compound & space group & case & functional & remark & result & experiment \\
\hline
orthorhombic Hg3SeTe2 & #44 & - & PET-MAD-S 1.6 (machine-learned potential) & - & shear modulus (Hill average) 11.66 GPa; Young's modulus (Hill average) 31.93 GPa; Poisson's ratio (Hill average) 0.369; longitudinal speed of sound in a polycrystal 2.695 km/s; transverse speed of sound in a polycrystal 1.229 km/s; elastic Debye temperature 127.9 K & - \\
InGa3Al2N6 & R3 & - & PET-OMAD-S (machine-learned potential) & - & shear modulus (Hill average) 94.86 GPa; Young's modulus (Hill average) 240.9 GPa; elastic constant C11 318.1 GPa; elastic constant C12 122.5 GPa; elastic constant C13 89.00 GPa; elastic constant C33 334.9 GPa & - \\
HfSe2 & Pa-3 & - & LDA & - & shear modulus (Hill average) 35.21 GPa; Young's modulus (Hill average) 95.11 GPa; energy relative to the octahedral (1T) structure 294.0 meV/atom; Poisson's ratio (Hill average) 0.351; longitudinal speed of sound in a polycrystal 4.307 km/s; transverse speed of sound in a polycrystal 2.065 km/s & - \\
tetragonal Ba2O6SbSc & #123 & - & SevenNet-l3i5 (machine-learned potential) & - & shear modulus (Hill average) 83.57 GPa; Young's modulus (Hill average) 204.2 GPa; elastic constant C11 248.3 GPa; elastic constant C12 70.55 GPa; elastic constant C13 66.06 GPa; elastic constant C33 203.2 GPa & - \\
MgSnS3 & P1 & - & MACE-MPA-0 (machine-learned potential) & - & shear modulus (Hill average) 20.90 GPa; Young's modulus (Hill average) 54.87 GPa; Poisson's ratio (Hill average) 0.313; longitudinal speed of sound in a polycrystal 4.677 km/s; transverse speed of sound in a polycrystal 2.442 km/s; elastic Debye temperature 287.4 K & - \\
GeTe & P63/mmc & - & PET-OMat-S (machine-learned potential) & - & shear modulus (Hill average) 25.05 GPa; Young's modulus (Hill average) 63.51 GPa; energy relative to the R3m structure 62.90 meV/atom & GeTe (R3m): shear modulus = 20 GPa (resonant ultrasound spectroscopy at room temperature), Young's modulus = 50.9 GPa (resonant ultrasound spectroscopy at room temperature) \\
zinc-blende HgTe & - & - & PBE & doubtful & shear modulus (Hill average) 12.42 GPa; Young's modulus (Hill average) 33.26 GPa; elastic constant C11 43.52 GPa; elastic constant C12 29.75 GPa; elastic constant C44 18.43 GPa; Poisson's ratio (Hill average) 0.339 & shear modulus = 14.7 GPa, Young's modulus = 39.4 GPa (290 K, Hill average from single-crystal stiffnesses), C11 = 54.8 GPa (zincblende, 290 K), C12 = 36.6 GPa (zinc blende, 300 K), C44 = 21.2 GPa (300 K), Poisson's ratio = 0.35 (290 K, Hill average from single-crystal stiffnesses) \\
cubic Co4HfMo & #216 & - & PET-OMat-S (machine-learned potential) & - & shear modulus (Hill average) 81.48 GPa; Young's modulus (Hill average) 212.3 GPa; elastic constant C11 277.4 GPa; elastic constant C12 130.8 GPa; elastic constant C44 87.44 GPa & - \\
rutile-type O2Zr & - & - & PBEsol & - & shear modulus (Hill average) 94.74 GPa; Young's modulus (Hill average) 247.2 GPa; elastic constant C11 254.5 GPa; elastic constant C12 183.1 GPa; elastic constant C13 150.0 GPa & O2Zr (monoclinic, P21/c): shear modulus = 96 GPa (polycrystal, 298 K); O2Zr (phase not stated): Young's modulus = 200 GPa (ceramic, in tension) \\
monoclinic LaO7ScSi2 & #5 & - & MACE-MPA-0 (machine-learned potential) & - & shear modulus (Hill average) 57.00 GPa; Young's modulus (Hill average) 149.6 GPa; Poisson's ratio (Hill average) 0.312; longitudinal speed of sound in a polycrystal 7.165 km/s; transverse speed of sound in a polycrystal 3.743 km/s; elastic Debye temperature 529.4 K & - \\
monoclinic F8FeMn3 & #10 & - & SevenNet-l3i5 (machine-learned potential) & - & shear modulus (Hill average) 25.31 GPa; Young's modulus (Hill average) 68.49 GPa; Poisson's ratio (Hill average) 0.353; longitudinal speed of sound in a polycrystal 5.408 km/s; transverse speed of sound in a polycrystal 2.577 km/s; elastic Debye temperature 362.1 K & - \\
tetragonal AgAl2Co & #123 & - & PET-OMat-S (machine-learned potential) & - & shear modulus (Hill average) 49.68 GPa; Young's modulus (Hill average) 130.5 GPa; elastic constant C11 187.8 GPa; elastic constant C12 91.35 GPa; elastic constant C13 97.29 GPa; elastic constant C33 124.3 GPa & - \\
BaSrGe2O6 & P4/mmm & - & r2SCAN & - & shear modulus (Hill average) 128.5 GPa; Young's modulus (Hill average) 311.7 GPa; elastic constant C11 300.5 GPa; elastic constant C12 123.5 GPa; elastic constant C13 119.5 GPa & - \\
w-BN & - & - & PET-MAD-S 1.6+D3(BJ) (machine-learned potential) & - & shear modulus (Hill average) 381.1 GPa; Young's modulus (Hill average) 850.4 GPa; elastic constant C11 926.3 GPa; elastic constant C12 128.3 GPa; elastic constant C13 43.10 GPa; elastic constant C33 1039 GPa & BN (cubic, F-43m): shear modulus = 405 GPa (polycrystal, 298 K, binderless sintered, grain size 2-12 um); BN (α, P63/mmc): Young's modulus = 33.73 GPa (ceramic, 298 K, hot-pressed, perpendicular to pressing direction) \\
TaAlN2 & P-3m1 & - & SevenNet-l3i5 (machine-learned potential) & - & shear modulus (Hill average) 169.5 GPa; Young's modulus (Hill average) 424.2 GPa; elastic constant C11 583.5 GPa; elastic constant C12 191.4 GPa; elastic constant C13 71.27 GPa; elastic constant C33 724.3 GPa & - \\
zinc-blende BeSe & - & - & PBEsol+D3 & - & shear modulus (Hill average) 53.37 GPa; Young's modulus (Hill average) 131.5 GPa; elastic constant C11 131.5 GPa; elastic constant C12 57.02 GPa; elastic constant C44 67.92 GPa & - \\
cubic AsCr6Si & #200 & - & MACE-MPA-0 (machine-learned potential) & - & shear modulus (Hill average) 122.9 GPa; Young's modulus (Hill average) 311.5 GPa; elastic constant C11 401.3 GPa; elastic constant C12 134.4 GPa; elastic constant C44 116.2 GPa; Poisson's ratio (Hill average) 0.268 & - \\
rhombohedral AlInO3 & #160 & - & PBEsol & - & shear modulus (Hill average) 88.55 GPa; Young's modulus (Hill average) 231.0 GPa; elastic constant C11 303.0 GPa; elastic constant C12 156.5 GPa; elastic constant C13 132.0 GPa & - \\
Cd3ZnSe4 & P-43m & - & LDA & - & shear modulus (Hill average) 17.55 GPa; Young's modulus (Hill average) 48.20 GPa; elastic constant C11 77.38 GPa; elastic constant C12 56.65 GPa; elastic constant C44 24.96 GPa & - \\
rhombohedral NaS2Sb & #166 & - & PBEsol & - & shear modulus (Hill average) 27.83 GPa; Young's modulus (Hill average) 69.67 GPa; elastic constant C11 97.49 GPa; elastic constant C12 28.46 GPa; elastic constant C13 27.98 GPa & - \\
cubic Mn & #225 & - & SevenNet-l3i5 (machine-learned potential) & - & shear modulus (Hill average) 111.4 GPa; Young's modulus (Hill average) 294.4 GPa; elastic constant C11 346.0 GPa; elastic constant C12 238.1 GPa; elastic constant C44 180.3 GPa; Poisson's ratio (Hill average) 0.321 & Mn (complex cubic, I-43m): Young's modulus = 201 GPa; Mn (α, I-43m): shear modulus = 79.5 GPa; Mn (α, complex cubic, I-43m): Poisson's ratio = 0.24 \\
orthorhombic AlAs2Ga2P & #44 & - & GFN1-xTB (tight binding) & - & shear modulus (Hill average) 32.14 GPa; Young's modulus (Hill average) 81.64 GPa; Poisson's ratio (Hill average) 0.270; Vickers hardness (empirical estimate) 4.853 GPa; longitudinal speed of sound in a polycrystal 4.913 km/s; transverse speed of sound in a polycrystal 2.757 km/s & - \\
tetragonal HgMg2SeTe2 & #119 & with the lattice vectors of HgCd2SeTe2 & PET-OMAD-S (machine-learned potential) & - & shear modulus (Hill average) 11.33 GPa; Young's modulus (Hill average) 30.64 GPa; elastic constant C11 55.23 GPa; elastic constant C12 20.37 GPa; elastic constant C13 29.92 GPa; elastic constant C33 40.80 GPa & - \\
tetragonal Ba4CaO5 & #139 & - & rigid-ion Morse (force field) & - & shear modulus (Hill average) 31.68 GPa; Young's modulus (Hill average) 81.07 GPa; elastic constant C11 99.56 GPa; elastic constant C12 61.38 GPa; elastic constant C13 19.92 GPa; elastic constant C33 150.5 GPa & - \\